{"compound": "ordered Sr0.25Ca0.75Cu(11-20) surface", "space_group": "No. 156", "system": "thickness t = 8.3 Å", "method": "DFT-HSE06", "calculated E_gap [eV]": 0.0}
{"compound": "Fe2Ti4As3", "space_group": "No. 38", "method": "PBEsol+DMFT", "largest lasting magnetic moment of any d shell in the paramagnetic regime [Bohr magnetons]": 1.158, "max. instantaneous d moment [Bohr magnetons]": 1.998, "ratio of the quasiparticle effective mass to the band mass": 2.539}
{"compound": "Sn4AuPd2", "space_group": "No. 166", "system": "neutral gold on the palladium site (AuPd), pure-element reservoirs, 28-atom supercell", "method": "DFT-PBEsol", "E_form [eV]": 0.8}
{"compound": "RuIr2Co", "system": "(100) film, about 8 Å thick ({110} on the underlying tetragonal axes), with Ni for the outermost Ru", "method": "HISS", "calculated E_gap [eV]": 0.0}
{"compound": "Cs5H4Br", "space_group": "No. 12", "method": "DFT-HSE06", "V/N [A^3/atom]": 37}
{"compound": "Al3Co", "space_group": "No. 164", "system": "neutral vacant cobalt site (VCo), 36-atom supercell", "method": "r2SCAN+rVV10", "DOS near E_F (about ±0.4 eV) [states/eV per atom]": 0.470, "spin polarization near E_F [%]": -24.00, "total spin moment per cell [Bohr magnetons]": 6.876, "maximum spin magnetic moment on a single atom [Bohr magnetons]": 1.020}
{"compound": "Ga4ZrSc", "space_group": "No. 216", "method": "DFT-r2SCAN", "DOS near E_F (about ±0.4 eV) [states/eV per atom]": 0.383}
{"compound": "Cd2OS", "space_group": "No. 8", "system": "neutral vacant sulfur site (VS) (site 1 of 2), pure-element reservoirs, 32-atom supercell", "method": "DFT-PBEsol", "E_form [eV]": 2.1}
{"compound": "Al2Ga3BAs6", "space_group": "No. 1", "system": "mercury substituting for aluminum (HgAl) (site 1 of 2), 1-in-4 replacement", "method": "DFT-r2SCAN", "calculated widest band gap in the vicinity of the Fermi level [eV]": 0.320, "calculated energy gap between occupied and unoccupied states [eV]": 0.000}
{"compound": "Rb2NaMnH6", "space_group": "P-3m1", "system": "(11-20) surface, 11.9 Å film", "method": "DFT-PBEsol", "workfunction [eV]": 2.0}
{"compound": "VNb8", "space_group": "No. 139", "system": "neutral vacant niobium site (Va_{Nb}) (8-fold site), 27-atom supercell", "method": "DFT-r2SCAN", "average nearest-neighbor outward relaxation at the defect site [angstrom]": -0.113, "maximum host-atom displacement [angstrom]": 0.146}
{"compound": "HgTlCl3", "space_group": "No. 62", "system": "lead substituting for thallium (PbTl), 1-in-8 replacement", "method": "AM05", "calculated widest band gap in the vicinity of the Fermi level [eV]": 1.722, "calculated energy gap between occupied and unoccupied states [eV]": 0.000, "expt.": "undoped HgTlCl3 (Pnma): band gap 2.74 eV (single crystal, 292 K, optical absorption edge)"}
{"compound": "InBa4O(001) surface", "space_group": "No. 88", "system": "thickness t = 9.0 Å", "method": "vdW-DF", "remark": "doubtful: it includes the strain energy of another functional's geometry", "surface energy per unit area [J m⁻²]": 0.6}
{"compound": "Tl2GeF6", "space_group": "No. 225", "method": "DFT-r2SCAN", "hole effective mass (harmonic mean over directions) [m_0]": 1.308}
{"compound": "Sc2VAlO6", "space_group": "R3", "system": "Ge substituting for Al, 1 in 4", "method": "optPBE-vdW", "calculated widest band gap in the vicinity of the Fermi level [eV]": 0.787, "calculated energy gap between occupied and unoccupied states [eV]": 0.059}
{"compound": "Al2Co2Ti", "space_group": "No. 139", "method": "DFT-HSE06", "DOS near E_F (about ±0.4 eV) [states/eV per atom]": 0.470, "spin polarization near E_F [%]": -15.39, "maximum spin magnetic moment on a single atom [Bohr magnetons]": 1.815}
{"compound": "AgNi3Rh2Al2", "space_group": "No. 115", "method": "mBEEF", "DOS near E_F (about ±0.4 eV) [states/eV per atom]": 0.658, "spin polarization near E_F [%]": -45.05, "maximum spin magnetic moment on a single atom [Bohr magnetons]": 0.972}
{"compound": "PtSbAs", "space_group": "P21/c", "system": "(001) surface, 12.5 Å film", "method": "DFT (LDA)", "calculated E_gap [eV]": 0.0}
{"compound": "ZnPd4Sc5(110) surface", "space_group": "No. 123", "system": "thickness t = 6.9 Å", "method": "r2SCAN+rVV10", "remark": "doubtful: it includes the strain energy of another functional's geometry", "surface energy per unit area [J m⁻²]": 1.5}
{"compound": "ZnBaSe2", "space_group": "No. 62", "method": "DFT-r2SCAN", "calculated E_gap [eV]": 2.3}
{"compound": "AuPdSrAs2", "system": "film with its surfaces parallel to the (100) planes, roughly 9 angstroms thick, using the ordered phase's crystallographic axes", "method": "HISS+SOC", "workfunction [eV]": 4.2}
{"compound": "TaSe2", "system": "S substituting for Se in a sheet, 1 in 24", "method": "BEEF-vdW", "workfunction [eV]": 5.7}
{"compound": "bridgmanite (MgSiO3)", "system": "copper substituting for magnesium (CuMg), 1-in-8 replacement", "method": "HISS", "remark": "doubtful", "calculated widest band gap in the vicinity of the Fermi level [eV]": 4.507, "expt.": "undoped MgSiO3 (enstatite, Pbca): band gap 8.8 eV (300 K, normal-incidence specular reflectance)"}
{"compound": "CuNiCoAl", "space_group": "No. 47", "method": "DFT-HSE06", "magnetic moment per atom [Bohr magnetons per atom]": 0.4}